DFT results

compound	space group	functional	remark	heat of formation [eV atom⁻¹]	experiment
Cr2Ni3Zn	P4/mmm	vdW-DF2	doubtful: it includes the strain energy of another functional's geometry	0.1	-
Y3TlZnP4	P-43m	DFT-r2SCAN	-	-1.0	-
CdS	P-6m2	MACE-MPA-0 (machine-learned potential)	doubtful: it includes the strain energy of another functional's geometry	-0.4	CdS (greenockite, P63mc): formation enthalpy = -161.9 kJ/mol (298.15 K)
Be3Al	P-6m2	DFT-PBE	doubtful: it includes the strain energy of another functional's geometry	0.3	-
ZrMoN2	P-3m1	MACE-MPA-0 (machine-learned potential)	-	-0.7	-
BiRuO3	R3c	WC	doubtful: it includes the strain energy of another functional's geometry	-1.0	-
Li2Co3NbO8	P63mc	PBE+U	-	-2.0	-
Ag3Sb	Pmmn	DFT-PBEsol	-	0.0	formation enthalpy = -0.5199 kJ/mol (powder)
Pt3LiPd	P2/m	DFT-PBEsol	-	-0.3	-
KTlAl2H8	Cmmm	RPBE	doubtful	0.0	-
NbW3S8	Imm2	DFT-r2SCAN	doubtful: it includes the strain energy of another functional's geometry	-1.0	-
Cd2SnZnO4	Pm	MACE-MPA-0+D3(BJ) (machine-learned potential)	-	-1.3	-
SrCaV2O6	Cmcm	PBE+U	-	-2.9	-
K5AuCSe	R3m	SevenNet-0 (machine-learned potential)	-	-0.1	-
Sn2HfTiO6	Amm2	DFT-PBEsol	-	-2.5	-
Ag12Sn3Sb	Pmm2	DFT-PBEsol	-	0.0	-